DFT results

formula & space group & system & theory & remark & calculated band gap E$_{g}$ [eV] & lab value \\
\hline
hafnium(IV) oxide (HfO$_{2}$) & P4$_{2}$/nmc, tetragonal & -2.4% biaxial strain parallel to (100) & hybrid DFT (HSE06) & - & 6.23 & unstrained HfO2 (phase not stated): band gap = 5.65 eV (indirect) \\
SnSi$_{2}$Ge$_{3}$ & I$\bar{4}$m2, tetragonal & +2% [001] uniaxial strain, lateral dimensions fixed & DFT (LDA) & doubtful: the gap is so narrow that the bands may be crossed or inverted & 0.09 & - \\
γ-indium(II) selenide & - & -3% (0001) biaxial strain, out-of-plane dimension fixed & r²SCAN+D4 & - & 1.30 & unstrained InSe (R3m): band gap = 1.35 eV (at an unstated temperature, from exciton peaks in transmission) \\
Si2GeSn & Fmm2 & - & hybrid DFT (HSE06) & - & 0.38 & - \\
YLaO$_{4}$ & P1, triclinic & - & hybrid DFT (HSE06) & - & 4.35 & - \\
In$_{3}$RhIrTi$_{3}$ & P$\bar{6}$, hexagonal & - & PBEsol+DMFT & - & 0.00 & - \\
Mg$_{4}$NaSb$_{3}$ & P4/mmm, tetragonal & at 2 GPa & QSGW & - & 0.73 & - \\
InAl$_{4}$P$_{3}$Se$_{3}$ & Pmm2, orthorhombic & with the lattice vectors of Al$_{4}$GaP$_{3}$Se$_{3}$ & r²SCAN+D3(BJ)-ATM & - & 1.37 & - \\
Pd$_{10}$TaZr & C2/m, monoclinic & - & hybrid DFT (HSE06) & - & 0.00 & - \\
Cl & R-3m & - & mBEEF & - & 2.70 & - \\
AuAgBeGeO$_{4}$ & I$\bar{4}$, tetragonal & - & HISS+SOC & - & 1.68 & - \\
Al$_{2}$ZnSeTe$_{3}$ & P1, triclinic & -2.25% [001] uniaxial strain, lateral dimensions fixed & RS-DDH & - & 2.54 & - \\
Pt$_{3}$Ru & P4/mmm, tetragonal & - & hybrid DFT (HSE06) & - & 0.00 & - \\
Al4NP2As & Cm & on the lattice of Ga4NP2As & GW (G0W0 from r²SCAN) & - & 1.34 & - \\
Sr2Nb2O7 & Cmc21 & - & r²SCAN50 & - & 7.37 & band gap = 3.9 eV (layered perovskite) \\
TaNb$_{5}$AsBi$_{5}$ & Imm2, orthorhombic & - & hybrid DFT (HSE06) & - & 0.00 & - \\
ordered In$_{0.25}$Al$_{0.75}$Sb & Pmm2, orthorhombic & -1.6% uniaxial strain parallel to [100] & DFT (LDA) & - & 0.77 & - \\
thortveitite (Sc2Si2O7) & C2/m & +1.5% biaxial strain in the (100) plane & hybrid DFT (HSE06) & - & 6.28 & - \\
Cu$_{2}$PbSrO$_{2}$S$_{2}$ & P3m1, trigonal & - & optPBE-vdW & - & 0.00 & - \\
PtHf$_{2}$H$_{2}$ & I4/mmm, tetragonal & - & hybrid DFT (HSE06) & - & 0.00 & - \\
Cu2CdSnSeSTe2 & Cm & - & r²SCAN-L & - & 0.00 & - \\
W$_{4}$VNb$_{3}$Zr$_{4}$ & P2/m, monoclinic & - & DFT (r2SCAN) & - & 0.00 & - \\
IrTi$_{7}$ & Pm$\bar{3}$, cubic & - & DFT (PBEsol) & - & 0.00 & - \\
gamma-gallium monoselenide & - & - & SOGGA & - & 0.87 & band gap = 2.0 eV \\
ordered Cd$_{0.6}$Hg$_{0.4}$Se & I$\bar{4}$m2, tetragonal & +2% uniaxial strain parallel to [100] & HSE12 & - & 0.95 & - \\
VS & Pnma & +2.25% shear strain between [001] and [100] & MS0 & - & 0.00 & - \\
Li$_{2}$KAs & R3m, rhombohedral & - & M08-HX & - & 2.21 & - \\
ordered CaS$_{0.2}$Te$_{0.8}$ & I$\bar{4}$m2, tetragonal & - & hybrid DFT (HSE06) & - & 3.52 & - \\
Bi$_{2}$Mg$_{2}$O$_{7}$ & C2/m, monoclinic & with the lattice vectors of Mg$_{2}$V$_{2}$O$_{7}$ & hybrid DFT (HSE06) & - & 2.25 & - \\
zinc-blende MgSe & F-43m & - & DD-r²SCANH & - & 4.47 & band gap = 4.0 eV (zincblende) \\
Al$_{3}$CuPt$_{2}$Y$_{3}$ & P$\bar{6}$2m, hexagonal & - & hybrid DFT (HSE06) & - & 0.00 & - \\
Cu$_{2}$BeGeSe$_{4}$ & I$\bar{4}$, tetragonal & - & DFT (LDA) & - & 0.23 & - \\